samarium indium selenide (SmInSe₂) (R-3m)
functional: PET-OMat-S (machine-learned potential)
volume: 30.1 Å3/atom

Sc2Al (P63/mmc)
functional: PBEsol
volume: 20.7 Å3/atom

Rh₂IrCoMo₂Ta₂ (Pmmm), 2:2 superlattice
functional: HSE06
volume: 14.5 Å3/atom

D022 NbPd3 (I4/mmm)
functional: r2SCAN
volume: 15.3 Å3/atom
measured: volume = 14.90 Å³/atom (diffraction)

Fe₆SiGe (P-4m2), 2:2 superlattice
functional: HSE06
remark: doubtful
volume: 12.5 Å3/atom

BaCuGe2 (Cmcm)
functional: r2SCAN
volume: 22.7 Å3/atom

full-Heusler SnCo₂Mn
functional: PBEsol
volume: 12.8 Å3/atom
measured: volume = 13.57 Å³/atom (diffraction)

Fe-Co-Ni compound FeCoNi₂ (P4/mmm)
functional: GAM
volume: 11.3 Å3/atom

wurtzite zinc(II) sulfide
functional: BLYP+U
volume: 21.5 Å3/atom
measured: volume = 19.81 Å³/atom (diffraction)

2H-silver gallium oxide
functional: r2SCAN
volume: 12.0 Å3/atom
measured: AgGaO2 (Pna21): volume = 13.59 Å³/atom (293 K, diffraction)

In₂H₂SeS (P-1), 2:2 superlattice
functional: r²SCAN+D3(BJ)
volume: 23.3 Å3/atom

Hg₄Zn₂TeSSe₄ (Cm), 2:2 superlattice
functional: Stillinger-Weber (force field)
volume: 26.6 Å3/atom

Pt2Co3Cu3 (R-3m), 2 + 2 superlattice
functional: MACE-MPA-0 (machine-learned potential)
volume: 12.6 Å3/atom

RhAlK₂SeS₃ (Cm), 2:2 superlattice
functional: r2SCAN
volume: 21.1 Å3/atom

InN (F-43m)
functional: B1WC
volume: 15.2 Å3/atom
measured: InN (P63mc): volume = 15.39 Å³/atom (diffraction)

CdI2-type SiS2 (P-3m1)
functional: PET-OMAD-S+D3(BJ) (machine-learned potential)
volume: 16.8 Å3/atom
measured: SiS2 (I-42d): volume = 21.34 Å³/atom (diffraction)

lead tin selenide (Pb₅SnSe₆) (P4/mmm)
functional: PET-MAD-S 1.6 (machine-learned potential)
volume: 29.2 Å3/atom

Li-Ta-Fe-Sn compound LiTaFeSn (F-43m)
functional: MACE-MPA-0 (machine-learned potential)
volume: 14.2 Å3/atom

LiMgYAg (I-4m2), 3 + 3 superlattice
functional: PBEsol
volume: 21.1 Å3/atom

VNbKCsN₄ (F-43m), 1:1 superlattice
functional: r2SCAN
volume: 19.6 Å3/atom

Cu6InSn (P-3m1), 2 + 2 superlattice
functional: r2SCAN
volume: 14.0 Å3/atom

Nb-Co-In-Ga compound Nb₄Co₄InGa (Pmc2₁), 2:2 superlattice
functional: MACE-MPA-0 (machine-learned potential)
volume: 15.0 Å3/atom

Mo-Mn-Fe-Ga compound MoMnFeGa (F-43m)
functional: OFR2
volume: 12.2 Å3/atom

rock-salt mercuric selenide
functional: r2SCAN
volume: 23.8 Å3/atom
measured: HgSe (F-43m): volume = 28.15 Å³/atom (diffraction)